Crystal & Space group & Case & Method & Result & observed \\
\hline
Lu$_{3}$O$_{4}$Br & No. 123 & - & MACE-MPA-0 (machine-learned potential) & minimum optical phonon frequency ω$_{min}$ at the Γ point (imaginary modes negative) -46.72 1/cm & - \\
ordered Al$_{0.75}$In$_{0.25}$P$_{0.5}$Sb$_{0.5}$ & No. 8 & - & hybrid DFT (HSE06) & V/N 25.8 A^3/atom & - \\
orthorhombic In$_{2}$Ba$_{2}$O$_{5}$ & - & +2% biaxial strain parallel to (001), zero out-of-plane strain & MS-B86bl & theoretical band gap 0.97 eV & In2Ba2O5 (Ima2): optical gap = 2.94 eV (at an unstated temperature, by diffuse reflectance spectroscopy, on a polycrystal) \\
NbSi & P213 & - & hybrid DFT (HSE06) & theoretical band gap 0.00 eV & - \\
ordered Ga$_{0.6}$Al$_{0.4}$As$_{0.4}$Sb$_{0.6}$ & No. 160 & - & DFT (PBEsol) & minimum optical phonon frequency ω$_{min}$ at the Γ point (imaginary modes negative) 34.26 1/cm & - \\
trirutile Ta$_{2}$ZnO$_{6}$ & - & - & DFT (PBEsol) & electron band mass 0.91 mₑ & - \\
Sr$_{2}$SbCl & No. 166 & using the Sr$_{2}$AsCl cell parameters & hybrid DFT (HSE06) & theoretical band gap 1.14 eV & - \\
beta-SrBr2 & Fm-3m & - & HSE06+D3 & V/N 33.4 A^3/atom & SrBr2 (P4/n): volume = 32.22 Å³/atom (diffraction) \\
BaHOBr & No. 186 & - & DFT (r2SCAN) & V/N 23.8 A^3/atom & - \\
AgCd2AlTe4 & I-42m & - & hybrid DFT (HSE06) & V/N 33.0 A^3/atom & - \\
Sn$_{3}$Pb$_{3}$Se$_{2}$Te$_{4}$ & No. 12 & biaxial ε$_{∥}$ = -1.5%, (010) plane & DFT (PBEsol) & V/N 30.0 A^3/atom & - \\
InSn$_{3}$O & No. 221 & - & DFT (r2SCAN) & average DOS within approximately ±0.4 eV of the Fermi level 0.351 states/eV per atom; frequency of the highest optical mode at Γ in the computed cell 246.5 1/cm & - \\
Al$_{5}$CuO$_{8}$ & No. 216 & - & MACE-MPA-0 (machine-learned potential) & Poisson's ratio (Hill) 0.304; polycrystalline longitudinal sound velocity 9.098 km/s; v$_{t}$ (polycrystal) 4.829 km/s; Debye temperature derived from elastic moduli 757.3 K & - \\
Al$_{2}$ZnCuLa & No. 119 & using the LaAuZnAl$_{2}$ cell parameters & hybrid DFT (HSE06) & theoretical band gap 0.00 eV & - \\
2H-TaS$_{2}$ & No. 194 & biaxial ε$_{∥}$ = +1.5%, (0001) plane & r2SCAN+D3(BJ) & average DOS within approximately ±0.2 eV of the Fermi level 0.804 states/eV per atom; strain-induced change in total energy 7.338 meV atom⁻¹; average in-plane normal stress (+ tensile, − compressive) 4.011 GPa & - \\
Ba3SrTaNbO9 & P3m1 & - & DFT (PBEsol) & relative permittivity ε$_{r}$ (electronic contribution, averaged over directions) 4.511; zero-frequency electronic refractive index (directional average) 2.124; optical birefringence (extraordinary minus ordinary) -0.092 & - \\